brunogeierite (iron(II) orthogermanate) by r²SCAN -> mean atomic volume 10.5 Å^3/atom [observed: volume = 10.63 Å³/atom (diffraction)]